Calculated properties

Within GGA-PBEsol, Ba2Ag2SeTeF2 [P4mm] (+1.5% biaxial strain in the (100) plane) is found to have a lowest optical phonon at the zone centre (negative if imaginary) of 41.27 cm⁻¹.

orthorhombic BiNi6Sb [Cmmm] was studied in HSE (remark: doubtful: it relaxed to a cell whose proportions differ from the given one's by over 8%), where its formation energy equals -0.02 eV per atom.

Within AM05, tetragonal InAgTiMg [P4mm] is found to have a formation energy of -0.11 eV per atom.

Within r²SCAN, tetragonal AgYO [P4/nmm] is found to have a lowest optical phonon at the zone centre (negative if imaginary) of 46.40 cm⁻¹.

orthorhombic Sr2GeO4 [Ama2] (-3% (010) biaxial strain) was studied in HSE06+BSE, where its refractive index at 589 nm with excitons equals 1.900.

Within GGA-PBEsol, triclinic ordered Ge0.5SiSn0.5PbC2 [P1] ([001] axis strained uniaxially by +1%) (remark: without LO-TO splitting) is found to have a highest zone-center phonon of 727 cm⁻¹.

Within HSE06+D3(BJ), triclinic NbS2IBr [P-1] (using the NbSe2IBr cell parameters) is found to have a calculated smallest direct gap of 2.251 eV.

Within OFR2, monoclinic Ni5V [C2/m] ([001] axis strained uniaxially by +1.5%) is found to have a density of states within about 0.2 eV of the Fermi level of 1.036 states/eV per atom.

Within r²SCAN, monoclinic TaLaSrBaO6 [Cm] is found to have a formation energy of -3.36 eV per atom.

Within GGA-PBEsol, rhombohedral Zn3La3Si2Ge [R32] is found to have a bulk modulus of 80 GPa.

monoclinic Al6InP4Sb3 [Cm] was studied in vdW-DF-C09, where its electron effective mass equals 0.34 electron masses.

Within PBE0-1/3, Al7P2As3Sb2 [R3m] (+3% biaxial strain in the (10-10) plane, other dimensions held) is found to have a calculated band gap of 2.01 eV.

Within GGA-PBEsol, orthorhombic PbCdCu2S2Se2 [Fmm2] is found to have an elastic Debye temperature of 207.9 K.

hexagonal Al5C3N [P6_3mc] (uniaxial ε_[11-20] = +1%, ε⊥ = 0) was studied in GGA-PBEsol (remark: without LO-TO splitting), where its highest zone-center phonon equals 861 cm⁻¹. Experimentally, unstrained Al5C3N (P63mc) has a highest zone-centre phonon of 855 cm⁻¹ (powder, Raman backscattering).

NiAs-type MgTe [P63/mmc] (+1.5% biaxial strain in the (0001) plane) was studied in AM05 (remark: without LO-TO splitting), where its highest zone-center phonon equals 302 cm⁻¹.

rhombohedral InLuB2O6 [R-3] was studied in MACE-MPA-0 (machine-learned potential) (remark: without LO-TO splitting), where its highest zone-center phonon equals 1168 cm⁻¹.